R8 elemental silicon in R-3 | PBE | atomic volume: 18 A^3/atom; vs observed: Si (Fd-3m): volume = 20.02 Å³/atom (298 K, diffraction)